SnGeSSe, isolated sheet, isotropic in-plane strain of +4% by PBEsol (remark: doubtful) => electron affinity χ 3.89 eV
SbVSe4, sheet by HSEsol => maximum spin magnetic moment on a single atom 1.679 μB
LiCs₂SbI₆ (space group Fm3̄m) by LDA (remark: doubtful) => hole eff. mass (directional harmonic avg.) 0.776 m0
Al₂ZnNiZr₂ (space group C2/m), -3% biaxial strain parallel to (001) by PET-OMAD-S (machine-learned potential) => average volume per atom 15.9 Å^3/atom
Ga₂Ca (space group P6₃/mmc) by PBE => average DOS within approximately ±0.4 eV of the Fermi level 0.167 states/eV per atom
ZnCa₃O₄ (space group P6̄m2) by PBE => bulk modulus B 89 GPa
NiCo₆Fe₇ (space group P2/m), -1% biaxial strain parallel to (001) by r2SCAN => net magnetic moment μ 2.33 μ_B/atom
rock-salt PbSe (space group Fm-3m), -2% biaxial strain in the (111) plane by PBEsol => lowest ω_opt(Γ) (< 0 if imaginary) 55.91 cm^-1
double perovskite TiCa₂SiO₆ by PET-OMAD-S (machine-learned potential) => average volume per atom 10.1 Å^3/atom [expt.: volume = 10.17 Å³/atom (diffraction)]
Ge₂OF₅ (space group C2/m) by PBEsol => average volume per atom 11.5 Å^3/atom
FeSb (iron monoantimonide) (space group Cmcm), +1% biaxial strain parallel to (001), zero out-of-plane strain by rSCAN => net magnetic moment μ 0.00 μ_B/atom
FeLa2BiO6 (space group R-3), -0.8% uniaxial strain along [1-100] by r2SCAN => average volume per atom 14.5 Å^3/atom
MoWS₄, isolated sheet, isotropic in-plane strain of -0.5% by PBE => electron affinity χ 4.01 eV
NbTaLiAgO₆ (space group R3) by HSE06@PBE => calculated bandgap 4.27 eV
YAl3B2N6 (space group P3m1) by PBEsol => hole eff. mass (directional harmonic avg.) 0.763 m0
Bi₂Ag₃SbS₆ (space group P3̄m1) by SevenNet-l3i5 (machine-learned potential) => arithmetic mean of the Voigt and Reuss shear moduli 14.71 GPa, VRH-averaged elastic modulus E 40.87 GPa, elastic stiffness constant C11 93.80 GPa, elastic stiffness constant C12 54.73 GPa, elastic stiffness constant C13 49.76 GPa, elastic stiffness constant C33 67.80 GPa
Al₄CuCo (space group P4/mmm) by TPSS => average DOS within approximately ±0.2 eV of the Fermi level 0.505 states/eV per atom
Zn₂CdMgO₄ (space group Pm) by PW91 => calculated minimum direct band gap 0.828 eV
Ni₂FeMnP₂ (space group Pmn2₁), [100] axis strained uniaxially by -1% by LDA => net magnetic moment μ 0.56 μ_B/atom
SbVS4, sheet, on the lattice of SbVSe4 by LDA => workfunction 5.97 eV
CuBr (copper(I) bromide), isolated sheet by PBEsol+SOC => E_vac − E_VBM 5.20 eV
Ta₆O (space group C2/m), -1% biaxial strain parallel to (001) by MACE-MPA-0 (machine-learned potential) => average volume per atom 16.5 Å^3/atom
TiRuO4 (space group P21/c), +1% biaxial strain in the (010) plane by MACE-MPA-0 (machine-learned potential) => average volume per atom 10.1 Å^3/atom
TiVO4 (space group P21/c), -1% biaxial strain in the (001) plane by TPSS => average DOS within approximately ±0.4 eV of the Fermi level 0.339 states/eV per atom, spin polarisation in the vicinity of the Fermi level 97.10 %, maximum spin magnetic moment on a single atom 0.958 μB
TiTaGe2 (space group Pmm2) by MACE-MPA-0 (machine-learned potential) => lowest ω_opt(Γ) (< 0 if imaginary) 65.93 cm^-1
perovskite cesium calcium fluoride by PBE0@PBE => calculated bandgap 10.17 eV
Al₅CuNi₃Co (space group P4mm) by LDA (remark: doubtful: it includes the strain energy of another functional's geometry) => formation energy per atom -0.60 eV/atom
Sn₄CdPdY₂ (space group P4/mmm) by PBE => average DOS within approximately ±0.2 eV of the Fermi level 0.449 states/eV per atom
Sn₂GeSeTe₂ (space group P3m1), -0.5% biaxial strain parallel to (0001) by LDA (remark: doubtful: the gap is so narrow that the bands may be inverted) => average electron effective mass 0.12 m0
CuAg₂Co (space group P2/m), -1.6% biaxial strain parallel to (010) by MACE-MPA-0 (machine-learned potential) => average volume per atom 14.7 Å^3/atom
Tl2AuCoF6 (space group P-1) by PBE+U => net magnetic moment μ 0.00 μ_B/atom
Ga₂YLaO₆ (space group P4/mmm) by HSE06@PBE (remark: doubtful: the pseudopotential, basis or grid may have caused an error) => calculated bandgap 4.81 eV